- CoNi2Cu3 (P3m1): WC density of states within about 0.4 eV of the Fermi energy 0.862 states/eV per atom, spin polarization ratio near the Fermi energy -45.87 %, maximum local spin moment 1.692 Bohr magnetons
- NiPd (P4/mmm), 3 + 3 superlattice: revPBE (remark: doubtful: it includes the strain energy of another functional's geometry) E_form 0.06 eV per atom
- In3AlP4 (Amm2): DFT (PBE) m_h* (harmonic average over directions) 0.176 m_0
- WSiGe (Cmme), superlattice with 2/2 periodicity: PET-MAD-S 1.6 (machine-learned potential) E_form -0.06 eV per atom
- PtSSe, sheet, two monolayers in the same orientation, sulfur above platinum: HSE06 hybrid DFT calculated smallest direct gap 1.768 eV
- CsNaS (P4/nmm): PBE+D3(BJ) average ε_∞ 3.915, direction-averaged n(0) 1.979, linear birefringence (e-ray index minus o-ray index) 0.001
- BiSbSe2Te, sheet, two layers, parallel, Se over Se: DFT-LDA calculated band gap 0.61 eV
- GaAlBiSb (P3m1), superlattice with 3/3 periodicity: DFT (PBEsol) mean atomic volume 30.4 A^3/atom
- Ba4TeSe3 (Pm-3m): revTPSS electron band mass 0.40 m_0
- CuNbO3 (R-3c): DFT-LDA electron band mass 0.50 m_0
- PdFe2 (I4/mmm): DFT (PBEsol) (remark: doubtful: it includes the strain energy of another functional's geometry) E_form 0.05 eV per atom
- InGaAl4P2As4 (Pmm2), 1 + 1 superlattice: GFN1-xTB (tight binding) B_0 65 GPa
- nickel bromide (NiBr2), sheet, bilayer, 180° twist, Br above subsurface Br: DFT (PBE) calculated band gap 0.72 eV
- Ga2SeS, sheet: r2SCAN meta-GGA (remark: doubtful) electron affinity (EA) 3.75 eV
- TiSSe, sheet, two layers, turned 180°, S over Ti: PBE+D3(BJ) unit-cell edge length a 3.421 Å, mean nearest-neighbour distance 2.453 Å, out-of-plane distance between the outermost atoms 8.888 Å, vertical separation of the two layer centers 5.890 Å
- AuInSe2, sheet, bilayer, one layer rotated by 180°, Au directly above Se: DFT-LDA calculated band gap 0.00 eV
- ZrTiNb2Si4 (Pmmm), superlattice with 1/1 periodicity: DFT (PBE) mean atomic volume 16.1 A^3/atom
- lead iodide (PbI2), sheet, bilayer, 180° twist, I above subsurface I: HSE03 calculated band gap 2.99 eV
- Pt2BiSn (P-6m2): DFT (PBE) E_form -0.39 eV per atom
- SrTl2 (P6_3/mmc): PET-OMat-S (machine-learned potential) mean atomic volume 32.6 A^3/atom; vs measured: volume 30.53 Å³/atom (diffraction)
- Pb2Sn2S2TeSe (Pm), superlattice with 2/2 periodicity: DFT (PBE) calculated band gap 0.45 eV
- MnFeCo2Pt2Ni2 (Pmmm), 1 + 1 superlattice: PET-OMat-S (machine-learned potential) Voigt–Reuss–Hill shear modulus 92.70 GPa, polycrystalline Young's modulus (Hill) 231.8 GPa, Poisson's ratio (Hill) 0.250, longitudinal sound velocity v_l (polycrystalline) 4.770 km/s, isotropic aggregate V_S 2.753 km/s, Debye temperature derived from elastic moduli 392.2 K
- TiS2, sheet, two layers, parallel, S over Ti: vdW-DF2 electron affinity (EA) 5.92 eV
- Fe2Co2PdPtNi2 (Pmmm), superlattice with 1/1 periodicity: DFT (PBE) magnetic moment 1.41 μB/atom
- RbNaLi2Se4 (P-6m2), superlattice with 3/3 periodicity: PBE+D3(BJ) (remark: doubtful: it includes the strain energy of another functional's geometry) E_form -0.72 eV per atom
- Zr2TaNbC2N2 (Pc), superlattice with 2/2 periodicity: PET-OMat-S (machine-learned potential) Voigt–Reuss–Hill shear modulus 147.5 GPa, polycrystalline Young's modulus (Hill) 371.1 GPa, Poisson's ratio (Hill) 0.258, longitudinal sound velocity v_l (polycrystalline) 7.117 km/s, isotropic aggregate V_S 4.064 km/s, Debye temperature derived from elastic moduli 590.3 K
- Zr2TaNbN4 (P2_1/m), superlattice with 2/2 periodicity: AM05 mean atomic volume 11.1 A^3/atom
- Ga2PSb (P-4m2): DFT (PBEsol) (remark: doubtful: it includes the strain energy of another functional's geometry) E_form -0.19 eV per atom
- SrPd2Ge2 (I4/mmm): PET-OMat-S (machine-learned potential) E_form -0.71 eV per atom
- Bi2SeTe2, sheet, bilayer, one layer rotated by 180°, Te directly above Se: DFT-LDA (remark: doubtful) electron affinity (EA) 5.27 eV
- PdPtGeSi (Pm), superlattice with 2/2 periodicity: DFT (PBE) density of states within about 0.4 eV of the Fermi energy 0.269 states/eV per atom
- CaPbCl4 (R-3m), superlattice with 1/1 periodicity: DFT (PBEsol) mean atomic volume 25.9 A^3/atom